Computed values

When BaAu2Ga2 (space group I4/mmm) (+1.5% uniaxial strain along [001]) is calculated with HSE12, the density of states within about 0.2 eV of the Fermi level is 0.428 states/eV per atom, the energy relative to the unstrained cell is 0.631 meV/atom and the uniaxial stress, positive in tension is 0.542 GPa. When HfWVN$_{3}$ (space group Imm2) is calculated with PET-OMat-S (machine-learned potential), the volume is 10.7 Å³ per atom. When Zr$_{2}$MoPd (space group P4/mmm) is calculated with DFT-HSE06, the bulk modulus is 150 GPa. When Ag$_{3}$Sn (space group P6$_{3}$/mmc) is calculated with DFT-r2SCAN, the energy of formation is 0.02 eV per atom. As measured, Ag3Sn (Pmmn) has a formation enthalpy of -16.8 kJ/mol (298 K). We ran DFT-r2SCAN on Sc$_{3}$InS$_{6}$ (space group R3) and found that its static permittivity is 20.8. When Ba2AlNbO6 (space group P4/mmm) is calculated with DFT-HSE06, the energy of formation is -2.98 eV per atom. When Cs2PdClBr3 (space group Amm2) is calculated with DFT-PBEsol, the transverse speed of sound in a polycrystal is 1.238 km/s and the elastic Debye temperature is 120.3 K. When Ti$_{2}$Ru$_{3}$IrAl$_{2}$ (space group I$\bar{4}$m2) is calculated with AM05, the volume is 13.6 Å³ per atom. When Fe$_{3}$Ge (space group Fm$\bar{3}$m) (+2.4% uniaxial strain along [111]) is calculated with DFT-r2SCAN, the net moment is 1.81 μB per atom. Experimentally, unstrained Fe3Ge (Fm-3m) has a saturation moment per atom of 1.323 μB (saturation magnetisation). We ran DFT-r2SCAN on Hf$_{2}$Cu$_{3}$Ga (space group R$\bar{3}$m) and found that its calculated band gap is 0.00 eV. We ran DFT-HSE06 on YVOSe$_{2}$ (space group C2/m) (at 2.5 GPa) and found that its net moment is 0.40 μB per atom. We ran DFT (LDA) on Y$_{6}$AlCr$_{2}$N$_{3}$ (space group C2/m) (remark: not the ground state) and found that its density of states within about 0.4 eV of the Fermi level is 0.737 states/eV per atom, its spin polarisation near the Fermi level is -0.05 % and its largest spin moment on one atom is 3.690 μB.